{"formula": "C5RuSe5", "sg": "C2/c", "xc": "M08-SO", "computed band gap [eV]": 3.88}
{"formula": "Ru2BiO6", "sg": "P-31m", "case": "(0001)-plane biaxial strain: +2%", "xc": "r2SCAN meta-GGA", "reflectance at 589 nm [%]": 17.76, "refractive index at 589 nm": 2.235, "extinction coefficient at 589 nm": 0.636, "refractive index at 193 nm": 1.978, "extinction coefficient at 193 nm": 1.752}
{"formula": "Fe6GaIn", "sg": "P4/mmm", "case": "lattice fixed to that of Fe6GaAl", "xc": "r2SCAN meta-GGA", "density of states within about 0.2 eV of the Fermi level [states/eV per atom]": 0.389, "spin polarisation near the Fermi level [%]": -40.28, "shear modulus (Hill average) [GPa]": 71.44, "Young's modulus (Hill average) [GPa]": 193.0, "elastic constant C11 [GPa]": 247.8, "elastic constant C12 [GPa]": 219.2}
{"formula": "Sr3Ru2O7", "sg": "I4/mmm", "case": "(110)-plane biaxial strain: +2%", "xc": "DFT (PBEsol)", "net magnetic moment [μB per atom]": 0.18}
{"formula": "Ti2Rh", "sg": "I4/mmm", "case": "under 5 GPa", "xc": "r2SCAN meta-GGA", "volume [Å³ per atom]": 14.8}
{"formula": "Ca2MgNi4Ga3", "sg": "P-4m2", "case": "lattice fixed to that of Ca2MgNi4Al3", "xc": "r2SCAN-L", "density of states within about 0.2 eV of the Fermi level [states/eV per atom]": 0.605}
{"formula": "Na2MgSnS4", "sg": "I-42m", "xc": "TASK", "remark": "doubtful", "mean electron effective mass [electron masses]": 1.24}
{"formula": "HfTiFe3Sb2", "sg": "R3m", "xc": "LDA (VWN)", "hole mass (harmonic mean over directions) [m_e]": 0.601}
{"formula": "Fe5Ge", "sg": "P-3m1", "case": "(11-20)-plane biaxial strain: +1%", "xc": "DFT (PBEsol)", "volume [Å³ per atom]": 11.3}
{"formula": "BaNb2O6", "sg": "Pbcn", "observed": "BaNb2O6 (C2221): band gap = 3.84 eV (powder, diffuse reflectance)", "xc": "DFT (PBEsol)", "computed band gap [eV]": 3.60}
{"formula": "CaAuAs", "sg": "P-6m2", "case": "+1.2% axial strain in the [1-100] direction", "xc": "PBEsol+D3(BJ)", "density of states within about 0.2 eV of the Fermi level [states/eV per atom]": 0.314, "mean Fermi velocity [10⁵ m/s]": 4.708, "energy relative to the unstrained cell [meV/atom]": 1.076, "uniaxial stress, positive in tension [GPa]": 1.318}
{"formula": "Ag4HgGe2O7", "sg": "Cc", "xc": "GW (G0W0@r2SCAN)", "computed band gap [eV]": 0.71}